Q: What does r²SCAN+U give for CoAc2CaO6 (P2_1/c)?
A: The largest spin magnetic moment in an atom-centered sphere is 1.01 μ_B and the energy difference E_non-AM − EAM between the most stable non-altermagnetic and altermagnetic orders is -0.4 meV per magnetic atom.

Task: estimate the r²SCAN+U result for Ba2TiTaO6 (Immm).
Answer: largest spin magnetic moment in an atom-centered sphere 0.67 μ_B

Q: What does r²SCAN+U+rVV10 give for ZrFeI6 (P-31m)?
A: The largest spin magnetic moment in an atom-centered sphere is 3.63 μ_B.

Experimentally, Mn5O8 (C2/m) has an ordered moment of 2.4 μB (for Mn, 9 K, neutron powder diffraction).
Task: estimate the r²SCAN+U result for Mn5O8 (C2/m).
Answer: largest spin magnetic moment in an atom-centered sphere 4.10 μ_B

Task: estimate the r²SCAN result for CuCoZr4 (P4/mcc).
Answer: largest spin magnetic moment in an atom-centered sphere 0.20 μ_B

Q: What does r²SCAN give for CuCe2KS4 (Cmcm)?
A: The largest spin magnetic moment in an atom-centered sphere is 1.00 μ_B and the energy difference E_non-AM − EAM between the most stable non-altermagnetic and altermagnetic orders is -0.4 meV per magnetic atom.

Q: What does r²SCAN+U give for FeLuPoO6 (P-31c)?
A: The largest spin magnetic moment in an atom-centered sphere is 4.02 μ_B.

Task: estimate the r²SCAN result for GaCo2Y (Pmma).
Answer: largest spin magnetic moment in an atom-centered sphere 1.90 μ_B and energy difference E_non-AM − EAM between the most stable non-altermagnetic and altermagnetic orders -203 meV per magnetic atom

In the lab, CuCsCl3 (P6122) shows an ordered moment of 0.58 μB (for Cu, at 4.2 K, by neutron diffraction, on a single crystal).
Q: What does r²SCAN+U+rVV10 give for hexagonal CuCsCl3 (P6_122)?
A: The largest spin magnetic moment in an atom-centered sphere is 0.59 μ_B and the energy difference E_non-AM − EAM between the most stable non-altermagnetic and altermagnetic orders is -6.5 meV per magnetic atom.

Task: estimate the r²SCAN result for SnRh6Mn5 (Immm).
Answer: largest spin magnetic moment in an atom-centered sphere 3.95 μ_B

Task: estimate the r²SCAN+U result for CrNaF4 (P2_1/c).
Answer: largest spin magnetic moment in an atom-centered sphere 2.35 μ_B, average spin splitting in the highest 1 eV of occupied states 0.006 eV, average spin splitting in the lowest 1 eV of unoccupied states 0.007 eV and energy difference E_non-AM − EAM between the most stable non-altermagnetic and altermagnetic orders 0.0 meV per magnetic atom

Task: estimate the r²SCAN result for Mn4Pd5In (Pmmm).
Answer: largest spin magnetic moment in an atom-centered sphere 4.15 μ_B

Task: estimate the r²SCAN+rVV10 result for Ce3Na5Te8 (R-3m).
Answer: largest spin magnetic moment in an atom-centered sphere 0.66 μ_B

Q: What does r²SCAN give for CrSc3B7 (Cmcm)?
A: The largest spin magnetic moment in an atom-centered sphere is 1.33 μ_B.

Q: What does r²SCAN give for Ga5FeU (P4/mmm)?
A: The largest spin magnetic moment in an atom-centered sphere is 2.26 μ_B.

Task: estimate the r²SCAN result for MgAuSe2O6 (C2/m).
Answer: largest spin magnetic moment in an atom-centered sphere 0.45 μ_B

Task: estimate the r²SCAN result for TiV5 (C2/m).
Answer: largest spin magnetic moment in an atom-centered sphere 1.57 μ_B

Task: estimate the r²SCAN result for AlZn3Zr2 (P6_3/mmc).
Answer: largest spin magnetic moment in an atom-centered sphere 0.55 μ_B and energy difference E_non-AM − EAM between the most stable non-altermagnetic and altermagnetic orders -63 meV per magnetic atom

Q: What does r²SCAN give for Pt9PdV2 (P4/mmm)?
A: The largest spin magnetic moment in an atom-centered sphere is 1.38 μ_B.

Q: What does r²SCAN+U+rVV10 give for MgCo5MnO12 (P1)?
A: The largest spin magnetic moment in an atom-centered sphere is 2.59 μ_B.

Task: estimate the r²SCAN result for Sc8Co2Ag (Imm2).
Answer: largest spin magnetic moment in an atom-centered sphere 1.05 μ_B and energy difference E_non-AM − EAM between the most stable non-altermagnetic and altermagnetic orders -1.9 meV per magnetic atom

Task: estimate the r²SCAN+rVV10 result for ZrBr3 (P6_3/mcm).
Answer: largest spin magnetic moment in an atom-centered sphere 0.17 μ_B and energy difference E_non-AM − EAM between the most stable non-altermagnetic and altermagnetic orders -0.3 meV per magnetic atom

Task: estimate the r²SCAN result for Ga2Pd3Mn (P2/m).
Answer: largest spin magnetic moment in an atom-centered sphere 4.15 μ_B

Task: estimate the r²SCAN result for CrGe (P2_13).
Answer: largest spin magnetic moment in an atom-centered sphere 2.66 μ_B, average spin splitting in the highest 1 eV of occupied states 0.056 eV, average spin splitting in the lowest 1 eV of unoccupied states 0.073 eV, maximal spin polarization P of the charge current 19 % and energy difference E_non-AM − EAM between the most stable non-altermagnetic and altermagnetic orders 5.0 meV per magnetic atom

Task: estimate the r²SCAN result for MnSc3C4 (Immm).
Answer: largest spin magnetic moment in an atom-centered sphere 2.56 μ_B

Task: estimate the r²SCAN result for GaZn6Mn (Amm2).
Answer: largest spin magnetic moment in an atom-centered sphere 3.64 μ_B

Task: estimate the r²SCAN result for GaCrIr2 (I4/mmm).
Answer: largest spin magnetic moment in an atom-centered sphere 2.45 μ_B

Task: estimate the r²SCAN result for Cu10Mn2Sb4S13 (I-42m).
Answer: largest spin magnetic moment in an atom-centered sphere 4.05 μ_B, average spin splitting in the highest 1 eV of occupied states 0.015 eV, average spin splitting in the lowest 1 eV of unoccupied states 0.052 eV and energy difference E_non-AM − EAM between the most stable non-altermagnetic and altermagnetic orders 8.2 meV per magnetic atom

Task: estimate the r²SCAN+U result for NpLuO3 (Pnma).
Answer: largest spin magnetic moment in an atom-centered sphere 3.36 μ_B and energy difference E_non-AM − EAM between the most stable non-altermagnetic and altermagnetic orders -3.4 meV per magnetic atom

Q: What does r²SCAN+U give for MnLa2CaO6 (R-3)?
A: The largest spin magnetic moment in an atom-centered sphere is 2.61 μ_B.

Q: What does r²SCAN+rVV10 give for YGdBr3 (C2/m)?
A: The largest spin magnetic moment in an atom-centered sphere is 7.11 μ_B.

Q: What does r²SCAN give for MoFePt6 (P4/mmm)?
A: The largest spin magnetic moment in an atom-centered sphere is 3.53 μ_B.